Simulation summary

DD-r2SCANH with spin-orbit coupling run on AgAl3Sb2Te2 (P-4m2) finished: computed electronic band gap = 1.65 eV
PBEsol run on Fr2ZrO3 (Cmce) finished: bulk modulus K = 26 GPa
AMSET (on HSE06's bands) run on GeAs₄Se₈ (F-43m) finished: electron mobility in the photodiode = 214.9 cm²/Vs, hole drift mobility in the photodiode = 45.0 cm²/Vs
r2SCAN run on CuZnSe₂ (R3m) finished: cell volume per atom = 21.4 Å³ per atom
r2SCAN+rVV10 run on Cs₂LiAlCl₆ (P-3m1) finished: modulus of elasticity in shear = 11 GPa, Young's modulus = 28 GPa
Boltzmann equation in PET-MAD, on a structure that the potential relaxed and DFT didn't run on scandium oxide (C2/m), temperature: 300 finished: average lattice thermal conductivity at 300 K from the Boltzmann transport equation with a machine-learned potential = 8.74 W/m·K, largest principal value of the lattice thermal conductivity tensor at 300 K (machine learning interatomic potential, phonon BTE) = 10.79 W/m·K, Boltzmann-transport lattice thermal conductivity κl along the poorest-conducting direction at 300 K from a machine-learned force field = 6.81 W/m·K, MLIP-based Boltzmann-transport lattice thermal conductivity anisotropy (highest/lowest direction) at 300 K = 1.58, mean phonon thermal conductivity κph at 300 K for isotopically pure material (Boltzmann transport, machine-learned force field) = 8.74 W/m·K, average fractional linewidth Γ/ω at T = 300 K from the phonon BTE with an ML potential = 2.24 % [experiment: Sc2O3 (Ia-3): thermal conductivity 16.5 W/(m K) (single crystal)]
r2SCAN run on ordered Hg₀.₅Zn₀.₅I₂ (I4₁cd), (110) face (remark: perhaps lowered by a distortion) finished: surface energy γ = 0.12 J/m²
r2SCAN+rVV10 run on YPdSi₂ (Cmcm) finished: magnetic moment per atom = 0.00 μ_B/atom
r2SCAN+rVV10 run on RhH3 (C2/m), (001) surface finished: work function φ = 5.25 eV
r2SCAN+rVV10 run on gallium(III) sulfide (Imm2) finished: density = 3.65 g/cm³, E_hull (compound itself excluded from the hull) = -33 meV per atom, E_coh = 3.87 eV per atom [experiment: Ga2S3 (Cc): cohesive energy 3.92 eV per atom (heats of formation); Ga2S3 (monoclinic, Cc): density 3.7 g/cm³ (298 K)]
r2SCAN run on Ga2TiO5 (Pnma) finished: magnetic moment per atom = 0.00 μ_B/atom
r2SCAN run on stannite Ag₂ZnSiSe₄ (I-42m), (101) face finished: surface energy γ = 0.33 J/m²
HSE06 run on ordered BeSn₀.₅Ge₀.₅P₂ (I-4) finished: computed smallest direct gap = 1.85 eV
r2SCAN+rVV10 run on ordered Ga₀.₂₅Al₀.₇₅P (Cm) finished: modulus of elasticity in shear = 51 GPa, Young's modulus = 129 GPa
r2SCAN+U run on SrCuO₂ (Cmcm) finished: computed electronic band gap = 1.81 eV [experiment: optical gap 1.42 eV (roughly, for light polarised along the Cu–O chains, at 300 K, by optical absorption and photoreflectance, on a single crystal)]
r2SCAN run on BePtS₂ (P4₂/mmc) finished: bulk modulus K = 116 GPa